{"compound": "NdPt2", "space_group": "Fd-3m", "measured": "volume 18.98 Å³/atom (diffraction)", "method": "DFT-HSE06", "volume [Å³ per atom]": 19.3}
{"compound": "K2Hg(CN)4", "space_group": "Fd-3m", "measured": "volume 23.61 Å³/atom (diffraction)", "method": "vdW-DF-cx", "volume [Å³ per atom]": 24.1}
{"compound": "1T-TiS₂", "measured": "volume 19.14 Å³/atom (diffraction)", "method": "DFT-PBE", "volume [Å³ per atom]": 22.1}
{"compound": "In₂La₂BaS₇", "space_group": "Pbam", "method": "HSEsol", "volume [Å³ per atom]": 23.9}
{"compound": "LiClO₄", "space_group": "Pnma", "measured": "volume 11.91 Å³/atom (173 K, diffraction)", "method": "PBE+D3", "volume [Å³ per atom]": 12.0}
{"compound": "Nb5Ge3", "space_group": "I4/mcm", "method": "PET-MAD (a learned potential that was trained on r2SCAN), at its own relaxed structure and not DFT's", "volume [Å³ per atom]": 16.7}
{"compound": "DyFeO3", "space_group": "Pnma", "measured": "volume 11.31 Å³/atom (293 K, diffraction)", "method": "BLYP", "volume [Å³ per atom]": 11.8}
{"compound": "Ni₂Sc", "space_group": "Fd3̄m", "measured": "volume 13.72 Å³/atom (diffraction)", "method": "PET-OMat (a learned potential that was trained on PBE), at its own relaxed structure and not DFT's", "volume [Å³ per atom]": 13.7}
{"compound": "NiLa₃", "space_group": "Pnma", "method": "RPBE", "volume [Å³ per atom]": 31.8}
{"compound": "rhombohedral AlLaO₃", "measured": "volume 11.05 Å³/atom (diffraction)", "method": "HSEsol", "volume [Å³ per atom]": 10.6}
{"compound": "cubic perovskite TaKO₃", "measured": "volume 12.69 Å³/atom (298 K, diffraction)", "method": "HSE06+D3", "volume [Å³ per atom]": 12.4}
{"compound": "2-MnP4", "space_group": "P-1", "measured": "volume 14.61 Å³/atom (diffraction)", "method": "rev-vdW-DF2", "volume [Å³ per atom]": 14.6}
{"compound": "NaCaB5O6(OH)6·5H2O", "space_group": "P-1", "measured": "volume 8.61 Å³/atom (diffraction)", "method": "DFT-PBEsol", "volume [Å³ per atom]": 8.2}
{"compound": "Ga₅Dy₃O₁₂", "space_group": "Ia3̄d", "measured": "volume 11.65 Å³/atom (300 K, diffraction)", "method": "DFT-r2SCAN", "volume [Å³ per atom]": 11.5}
{"compound": "hexagonal close-packed Zr", "measured": "volume 23.28 Å³/atom (diffraction)", "method": "rVV10", "volume [Å³ per atom]": 23.7}
{"compound": "ErVO4", "space_group": "I41/amd", "measured": "volume 13.17 Å³/atom (diffraction)", "method": "B3LYP", "volume [Å³ per atom]": 13.3}
{"compound": "GaTi₂", "space_group": "P6₃/mmc", "measured": "volume 16.15 Å³/atom (diffraction)", "method": "PBE+D3", "volume [Å³ per atom]": 15.5}
{"compound": "α-GaAsO₄", "measured": "volume 13.63 Å³/atom (293 K, diffraction)", "method": "rVV10", "volume [Å³ per atom]": 13.9}
{"compound": "L12 Rh₃Ta", "space_group": "Pm3̄m", "measured": "volume 14.38 Å³/atom (diffraction)", "method": "PET-MAD (a learned potential that was trained on r2SCAN), at its own relaxed structure and not DFT's", "volume [Å³ per atom]": 14.5}
{"compound": "rock-salt HfC", "space_group": "Fm3̄m", "method": "r2SCAN0", "volume [Å³ per atom]": 12.5}
{"compound": "skutterudite RhAs₃", "measured": "volume 18.86 Å³/atom (diffraction)", "method": "BEEF-vdW", "volume [Å³ per atom]": 20.0}
{"compound": "SiP₂O₇", "space_group": "Pa3̄", "measured": "SiP2O7 (P21/c): volume 10.88 Å³/atom (diffraction)", "method": "DFT (LDA)", "volume [Å³ per atom]": 11.1}
{"compound": "body-centered cubic Mo", "measured": "volume 15.59 Å³/atom (diffraction)", "method": "optB86b-vdW", "volume [Å³ per atom]": 15.6}
{"compound": "Ti₃Nd₂BaO₁₀", "space_group": "P2₁/m", "measured": "volume 12.99 Å³/atom (diffraction)", "method": "PBE+D3", "volume [Å³ per atom]": 13.1}
{"compound": "La3Se4", "space_group": "I-43d", "measured": "volume 26.56 Å³/atom (diffraction)", "method": "r2SCAN+D4", "volume [Å³ per atom]": 26.7}
{"compound": "Fe2SiO4", "space_group": "Pnma", "measured": "volume 11.01 Å³/atom (diffraction)", "method": "DFT-PBEsol", "volume [Å³ per atom]": 10.3}
{"compound": "Rh₂Lu Laves phase", "measured": "volume 16.99 Å³/atom (diffraction)", "method": "MS2", "volume [Å³ per atom]": 16.8}
{"compound": "Fe₂BaSe₃", "space_group": "Pnma", "measured": "volume 24.50 Å³/atom (5 K, diffraction)", "method": "BLYP", "volume [Å³ per atom]": 27.9}
{"compound": "Th₃Si₂", "space_group": "P4/mbm", "measured": "volume 25.50 Å³/atom (diffraction)", "method": "PET-OMATPES (a learned potential that was trained on r2SCAN), at its own relaxed structure and not DFT's", "volume [Å³ per atom]": 25.7}
{"compound": "VAlTe₂O₈", "space_group": "P2₁/c", "measured": "volume 13.05 Å³/atom (298 K, diffraction)", "method": "DFT-r2SCAN", "volume [Å³ per atom]": 13.1}
{"compound": "Sn₂Na₃ClF₆", "space_group": "R3̄c", "method": "PBE+D3", "volume [Å³ per atom]": 17.1}
{"compound": "CaV2O6", "space_group": "C2/m", "method": "DFT-PBE", "remark": "it relaxed far from the starting structure", "volume [Å³ per atom]": 15.6}